crystal; space group; case; lab value; theory; remark; result
HgCd3SeTe3; P3m1; -; -; B1WC; -; volume per atom 32.4 Å^3/atom
GaAlBP3; Imm2; -; -; HSEsol; -; "computed minimum direct band gap 1.483 eV; hole effective mass mh* harmonically averaged over directions 0.293 m0"
alpha-VIr; Cmmm; -; volume = 13.67 Å³/atom (diffraction); SG4; -; volume per atom 13.4 Å^3/atom
TaPd2; Immm; -; volume = 15.36 Å³/atom (diffraction); LDA; -; volume per atom 14.9 Å^3/atom
Al6PSb5; Pmm2; -; -; GGA-PBEsol; -; B0 58 GPa
tin(IV) selenide; R-3m; -; -; HSE06+D3(BJ); doubtful: it includes the strain energy of another functional's geometry; ΔE vs. 1T structure 9.57 meV/atom
KNaMg2As2; P4mm; -; -; PBE0; -; min. optical phonon freq. at Γ (imag. as negative) 84.70 1/cm
Te2Se; R3m; at 1 GPa; -; r2SCAN+D3(BJ); -; volume per atom 29.8 Å^3/atom
HfV2C2; R-3m; -; -; r²SCAN; -; formation energy from the elements -0.69 eV per atom
CdGaAsSe; R3m; -; -; r²SCAN; -; computed minimum direct band gap 0.579 eV
NaZrAsO5; C2/c; -; -; r²SCAN; -; static relative permittivity 17.5
ordered In0.625Al0.375P; Cm; at the lattice parameters of In5Al3As8; -; HSE; -; computed minimum direct band gap 1.486 eV
Hf2PtAl3; Cmmm; at the lattice parameters of Ti2PtAl3; -; GGA-PBEsol; without LO-TO splitting; highest optical phonon frequency at Γ 372 1/cm
RbKPdCl4; Pmmm; -; -; r²SCAN; -; highest phonon frequency at q = 0 for the cell used in the calculation 321.1 1/cm
Ba2MgB2O6; C2/m; -; -; r2SCAN+D3(BJ)-ATM; -; formation energy from the elements -3.05 eV per atom
BaMg2Au; Cmcm; -; -; r²SCAN; -; volume per atom 28.5 Å^3/atom
InGa5P5As; P3m1; -; -; PET-OMat-S+D3(BJ) (machine-learned potential); without LO-TO splitting; highest optical phonon frequency at Γ 383 1/cm
Pd4PtAg4; I4/mmm; -; -; GGA-PBEsol; -; volume per atom 15.4 Å^3/atom
PdNi2Al3; P4/mmm; -; -; WC; -; volume per atom 12.7 Å^3/atom
MgPb3SeSTe2; Pm; -; -; HSEsol; -; computed Eg 1.41 eV
Zr2Au2GaAl; P-6m2; -; -; MACE-MPA-0 (machine-learned potential); without LO-TO splitting; highest optical phonon frequency at Γ 305 1/cm
PbMg3SeTe3; Pmm2; -; -; GGA-PBEsol; -; volume per atom 34.5 Å^3/atom
NiGaSb; R-3m; -; -; PET-OMat-S (machine-learned potential); -; B0 89 GPa
Cs2ZnF4; I4/mmm; -; -; r²SCAN; -; "theoretical density 5.123 g/cm3; nearest-neighbor distance averaged over all atoms 2.322 Å; cell length a 4.267 Å; unit-cell parameter c 14.50 Å; mean Cs-site bond distance (CN = 9) 3.034 Å"
SnZrI6; R-3; -; -; r²SCAN; -; formation energy from the elements -1.02 eV per atom
Cu3Zn; I4/mmm; -; -; HSE; -; "near-Fermi-level density of states (DOS, window half-width ≈ 0.2 eV) 0.227 states/eV per atom; average Fermi velocity 14.77 10⁵ m/s"
Hg2Cd3S4Se; R3m; +3% (0001) biaxial strain, out-of-plane dimension fixed; -; r2SCAN+D3(BJ); -; computed minimum direct band gap 0.212 eV
cobalt monoboride; P-6m2; at the lattice parameters of RuB; -; GGA-PBEsol; -; "near-Fermi-level density of states (DOS, window half-width ≈ 0.2 eV) 0.726 states/eV per atom; average Fermi velocity 2.516 10⁵ m/s; spin polarization around the Fermi energy -21.48 %; largest local spin magnetic moment μ_spin 0.370 μB"
ordered Sc0.5Al0.5N; P4/mmm; under biaxial strain of +3.6% in the (001) plane; -; LDA; -; volume per atom 10.2 Å^3/atom
LaZrCu2Ga2; P-6m2; -; -; PET-MAD-S 1.6 (machine-learned potential); without LO-TO splitting; highest optical phonon frequency at Γ 211 1/cm
YPdAs; F-43m; -; -; LDA; -; computed Eg 0.40 eV
Hf4CN2; I4/mmm; -; -; r²SCAN; -; computed Eg 0.00 eV